Na3WO4Cl (P4/nmm): calculated and measured properties

Volume. Calculations give 16.1 Å³/atom with r2SCAN+D3, 16.05 Å³/atom with LAK, 17.37 Å³/atom with PBE, 16.83 Å³/atom with PBE0, 16.24 Å³/atom with r2SCAN0, 16.44 Å³/atom with r²SCAN, 16.84 Å³/atom with HSE06, 17.49 Å³/atom with BEEF-vdW, 15.5 Å³/atom with LDA, 17.24 Å³/atom with vdW-DF2, 16.44 Å³/atom with MS2, 17.1 Å³/atom with revTPSS, 17.13 Å³/atom with B3LYP and 16.6 Å³/atom with PBEsol. Experiment gives 16.83 Å³/atom (293 K, diffraction).

Lattice constant a. Calculations give 7.523 Å with HSE06, 7.52 Å with PBE0, 7.551 Å with vdW-DF-cx, 7.493 Å with PBEsol, 7.585 Å with vdW-DF2, 7.511 Å with rev-vdW-DF2, 7.466 Å with r²SCAN, 7.603 Å with PBE, 7.328 Å with LDA, 7.409 Å with LAK, 7.504 Å with optB86b-vdW, 7.431 Å with r2SCAN0, 7.439 Å with r2SCAN+D4 and 7.419 Å with SCAN. Experiment gives 7.518 Å (293 K, diffraction).

Lattice constant c. Calculations give 5.289 Å with r2SCAN+D4, 5.327 Å with optB86b-vdW, 5.195 Å with LDA, 5.407 Å with PBE, 5.356 Å with PBE0, 5.31 Å with r²SCAN, 5.516 Å with revPBE, 5.321 Å with PBEsol, 5.535 Å with RPBE, 5.307 Å with MS2, 5.359 Å with HSE06, 5.321 Å with rVV10, 5.293 Å with r2SCAN0 and 5.381 Å with revTPSS. Experiment gives 5.36 Å (293 K, diffraction).